Computed values

tetragonal LaMgPd2Zn (space group I-4m2, No. 119) by DFT-r2SCAN -> volume 20.3 Å³ per atom
rock salt sodium bromide (space group Fm-3m, No. 225), shear strain of +2.25% between the [110] and [001] directions by r2SCANh -> calculated band gap 5.63 eV; vs measured: unstrained NaBr (Fm-3m): band gap 7.1 eV
trigonal AuSbAs (space group P3m1, No. 156) by PET-OMAD-S (machine-learned potential) -> lowest optical phonon at the zone centre (negative if imaginary) 64.61 cm⁻¹
trigonal VInBiF6 (space group P3, No. 143) by DFT-r2SCAN (remark: without LO-TO splitting) -> highest zone-center phonon 399 cm⁻¹
rhombohedral Ga8PAs5Sb2 (space group R3m, No. 160) by DFT-PBEsol -> elastic constant C44 34.71 GPa, Poisson's ratio (Hill average) 0.254, Vickers hardness (empirical estimate) 5.707 GPa, longitudinal speed of sound in a polycrystal 4.666 km/s, transverse speed of sound in a polycrystal 2.678 km/s, elastic Debye temperature 308.0 K
trigonal ZrNbTiN3 (space group P-3m1, No. 164) by optB86b-vdW -> calculated band gap 0.00 eV
tetragonal LaScPd2 (space group P4/mmm, No. 123) by DFT-HSE06 -> calculated band gap 0.00 eV
tetragonal Nb2Mn (space group I4/mmm, No. 139) by PET-OMat-S (machine-learned potential) -> volume 15.9 Å³ per atom
monoclinic Mg2Pb4TeSSe4 (space group C2/m, No. 12) by DFT-PBEsol -> electron effective mass 0.19 electron masses
β-Si3N4 (space group P63/m), -2.25% uniaxial strain along [11-20] by GFN1-xTB (tight binding) -> energy relative to the unstrained cell 4.103 meV/atom, uniaxial stress, positive in tension -5.079 GPa
orthorhombic CdZnSSe (space group Pmm2, No. 25), (001) in-plane biaxial strain of +2.4%, no out-of-plane cell relaxation by optPBE-vdW -> energy relative to the unstrained cell 8.810 meV/atom, mean in-plane stress, positive in tension 2.475 GPa
monoclinic HfSe2IBr (space group C2, No. 5) by vdW-DF-cx (remark: doubtful: it includes the strain energy of another functional's geometry) -> energy of mixing from HfSe2I2 and HfSe2Br2 in the C2/m structure 10.35 meV/atom
full-Heusler TaFe2Ga by MACE-MPA-0 (machine-learned potential) -> lowest optical phonon at the zone centre (negative if imaginary) 180.8 cm⁻¹
NiMoO3 (space group R-3), -1% biaxial strain in the (0001) plane by DFT-r2SCAN -> density of states within about 0.2 eV of the Fermi level 0.283 states/eV per atom, spin polarisation near the Fermi level 79.14 %, largest spin moment on one atom 1.479 μB, energy relative to the unstrained cell 2.050 meV/atom, mean in-plane stress, positive in tension -3.333 GPa
CsKRb2Mg4Sb4 (space group I4mm) by PET-OMAD-S (machine-learned potential) -> shear modulus (Hill average) 13.02 GPa, Young's modulus (Hill average) 32.27 GPa, highest zone-centre vibration of the computed cell 257.8 cm⁻¹, energy of mixing from CsRbMg2Sb2 and KRbMg2Sb2 in the P4mm structure 1.312 meV/atom, Poisson's ratio (Hill average) 0.239, longitudinal speed of sound in a polycrystal 3.136 km/s
BeCuGaTe3 (space group Cm) by SevenNet-0+D3(BJ) (machine-learned potential) -> bulk modulus 56 GPa
Mg2SSe (space group R-3m), at 10 GPa by DFT-r2SCAN -> calculated band gap 2.80 eV
rhombohedral AgCl3 (space group R-3m, No. 166) by rSCAN -> volume 26.1 Å³ per atom
tetragonal NiPdIn4 (space group P4/mmm, No. 123) by SevenNet-0 (machine-learned potential) -> volume 21.2 Å³ per atom
rhombohedral TaO (tantalum(II) oxide) (space group R-3m, No. 166), cell parameters taken from VO by DFT-PBEsol -> density of states within about 0.2 eV of the Fermi level 0.331 states/eV per atom, mean Fermi velocity 9.919 10⁵ m/s
monoclinic PS (space group C2/c, No. 15), P = 3 GPa by HSE06+D3 -> calculated band gap 2.52 eV
trigonal In4Ga2N5As (space group P3m1, No. 156) by DFT-PBEsol (remark: without LO-TO splitting) -> highest zone-center phonon 609 cm⁻¹
Sc2Zn (space group Cmcm) by DFT-PBEsol -> density of states within about 0.2 eV of the Fermi level 1.017 states/eV per atom, shear modulus (Hill average) 36.89 GPa, Young's modulus (Hill average) 94.21 GPa, Poisson's ratio (Hill average) 0.277, longitudinal speed of sound in a polycrystal 5.240 km/s, transverse speed of sound in a polycrystal 2.910 km/s
rhombohedral Cs3K2AgSb2 (space group R-3m, No. 166) by DFT-PBEsol -> bulk modulus 15 GPa
zinc blende cadmium(II) selenide (space group F-43m, No. 216), (110) biaxial strain, ε = -2% by DFT (LDA) -> calculated band gap 0.24 eV; vs measured: unstrained CdSe (sphalerite, F-43m): band gap 1.7 eV (300 K, direct)
monoclinic InSiS3 (space group C2/m, No. 12) by HSE06+D3(BJ) -> bulk modulus 38 GPa
RuAu (space group P-3m1) by DFT-PBEsol -> elastic constant C13 138.6 GPa, elastic constant C33 298.0 GPa, elastic constant C44 32.66 GPa, Drude plasma energy (mean over directions) 6.065 eV, Drude plasma energy (in the basal plane) 6.849 eV, Drude plasma energy (along c) 4.067 eV
RhIn2 (space group Cmc21), -3% uniaxial strain along [001] by DFT-r2SCAN -> lattice constant a 3.046 Å, lattice constant b 13.42 Å, lattice constant c 6.459 Å, density 8.367 g/cm³, mean distance to the nearest neighbour 2.661 Å, shortest distance from In to its first shell of neighbours 2.645 Å
c-trizirconium tetranitride, (110) biaxial strain, ε = +1% by DFT-HSE06 (remark: without LO-TO splitting) -> highest zone-center phonon 684 cm⁻¹
rhombohedral Mg3ZnGe2O8 (space group R-3m, No. 166) by r2SCAN+D3(BJ) -> calculated smallest direct gap 3.183 eV
trigonal ZnSiN2 (zinc silicon nitride) (space group P3m1, No. 156) by PBEsol on HSE06 bands + spin-orbit coupling -> electron mobility at 300 K (mean over directions) 504.1 cm²/(V s), electron mobility at 300 K (in the basal plane) 543.2 cm²/(V s), electron mobility at 300 K (along c) 425.9 cm²/(V s), electron mobility at 300 K (along the stress) 543.2 cm²/(V s), electron mobility at 300 K (across the stress, on average) 484.6 cm²/(V s), hole mobility at 300 K (mean over directions) 30.82 cm²/(V s)
monoclinic KAlSeS (space group C2, No. 5) by DFT-r2SCAN -> formation energy -1.39 eV per atom